First-principles data

Within PBEsol+D3(BJ), In3Ga2AlP6 (space group Cm) (+2% uniaxial strain along [100]) is found to have a calculated minimum vertical band gap of 0.811 eV.

Within HSE06@PBE, ordered Ge1.5Si1.5N4 (space group Pm, monoclinic) ((010) plane strained biaxially by +0.8%) is found to have a calculated minimum vertical band gap of 4.732 eV.

YAlO3 (yttrium orthoaluminate) (space group R32, rhombohedral) ((0001) plane strained biaxially by -1%) was studied in HSE06@PBE, where its calculated minimum vertical band gap equals 6.352 eV.

Within HSE06@PBE, ordered Hf0.2Zr0.8O2 (space group I4/m, tetragonal) ((001) plane strained biaxially by +0.75%) is found to have a calculated minimum vertical band gap of 5.549 eV.

Within HSE06@PBE, Ga2AlSb3 (space group P3m1, trigonal) is found to have a calculated minimum vertical band gap of 0.894 eV.

ZnHgSSe (space group R3m) (+1% uniaxial strain along [11-20]) was studied in HSE06@PBE, where its calculated minimum vertical band gap equals 1.194 eV.

Y4Sb2S3 (space group P-43m) was studied in PBE (remark: doubtful: the gap is so narrow that the bands may be crossed or inverted), where its calculated minimum vertical band gap equals 0.041 eV.

LiAsF6 (lithium hexafluoroarsenate) (space group R-3, rhombohedral) was studied in PBE, where its calculated minimum vertical band gap equals 5.012 eV.

Pb2SnTiO6 (space group R3m, rhombohedral) was studied in HSE06, where its calculated minimum vertical band gap equals 4.088 eV.

ordered Mg0.375Cd0.125Zn0.5O (space group Pm, monoclinic) (+2% [001] uniaxial strain) was studied in r2SCANh, where its calculated minimum vertical band gap equals 2.181 eV.

NaAgClBr (space group R3m, rhombohedral) ((0001) plane strained biaxially by +2%) was studied in HSE06@PBE, where its calculated minimum vertical band gap equals 3.616 eV.

Within PBEsol, GeSi2 (space group C2/m) (+3% uniaxial strain along [100], other dimensions held) is found to have a calculated minimum vertical band gap of 0.205 eV.

ordered CdTe0.75Se0.25 (space group P-43m, cubic) ((111) plane strained biaxially by -0.5%) was studied in HSE06, where its calculated minimum vertical band gap equals 1.048 eV.

galena (PbS) (space group Fm-3m) was studied in WC+SOC, where its calculated minimum vertical band gap equals 0.158 eV. Measurements on it find a smallest direct gap of 0.41 eV (rocksalt, 300 K).

An isolated sheet of Si3C5 (strained +0.8% along both in-plane axes) was studied in LDA, where its calculated minimum vertical band gap equals 1.314 eV.

Within PBE0, cubic strontium titanate ([111] axis strained by +2.4%, remaining dimensions unchanged) is found to have a calculated minimum vertical band gap of 4.278 eV. When unstrained SrTiO3 (cubic perovskite, Pm-3m) is measured, the smallest direct gap is 3.77 eV (single crystal, 300 K, spectroscopic ellipsometry).